Computed values

* Na3CeTi2Se6 in C2/m: DFT-r2SCAN volume 24 Å³/atom
* triclinic Li2Mo4O13 in P-1, No. 2: DFT-r2SCAN volume 13 Å³/atom; vs measured: Li2Mo4O13 (P21): volume = 13.11 Å³/atom (153 K, diffraction)
* CuV2(PO4)3 in C2: r²SCAN+U volume 12 Å³/atom
* Ba2CaCu4O8 in Cmmm: DFT-r2SCAN volume 13 Å³/atom
* SrScAs in P4/nmm: r²SCAN+rVV10 volume 29 Å³/atom
* orthorhombic TiPd2Pt in Amm2, No. 38: DFT-r2SCAN volume 15 Å³/atom
* hexagonal BaPd5 in P6/mmm, No. 191: DFT-r2SCAN volume 19 Å³/atom
* orthorhombic Zr4Ni3Pt in Pmm2, No. 25: DFT-r2SCAN volume 17 Å³/atom
* monoclinic Ca2AgScSe4 in P2/m, No. 10: DFT-r2SCAN volume 24 Å³/atom
* orthorhombic HfAu5 in Cmmm, No. 65: DFT-r2SCAN volume 18 Å³/atom
* orthorhombic Zr2InB2 in Cmmm, No. 65: DFT-r2SCAN volume 15 Å³/atom
* triclinic AgSiF6 in P-1, No. 2: DFT-r2SCAN volume 12 Å³/atom
* orthorhombic AgAl3 in Pmmn, No. 59: DFT-r2SCAN volume 16 Å³/atom
* BCT-ZnO: DFT-r2SCAN volume 12 Å³/atom; vs measured: ZnO (P63mc): volume = 11.80 Å³/atom (diffraction)
* Sr4Fe3O10 in I4/mmm: r²SCAN+U volume 12 Å³/atom
* hexagonal BaAg4Al in P-6m2, No. 187: DFT-r2SCAN volume 22 Å³/atom
* monoclinic Ni3Bi4 in C2/m, No. 12: DFT-r2SCAN volume 22 Å³/atom
* K6Br2Cl3F in C2/m: r²SCAN+rVV10 volume 30 Å³/atom
* hexagonal RuAl5 in P-62m, No. 189: DFT-r2SCAN volume 15 Å³/atom
* triclinic La2NiIrO6 in P-1, No. 2: r²SCAN+U volume 12 Å³/atom
* orthorhombic YZr5 in Amm2, No. 38: DFT-r2SCAN volume 25 Å³/atom
* Zr4Ga5Al in P4/m: DFT-r2SCAN volume 18 Å³/atom
* NiAs-type CrSb: DFT-r2SCAN volume 21 Å³/atom; vs measured: volume = 19.88 Å³/atom (diffraction)
* monoclinic Sr3Ag4Au2 in C2/m, No. 12: DFT-r2SCAN volume 26 Å³/atom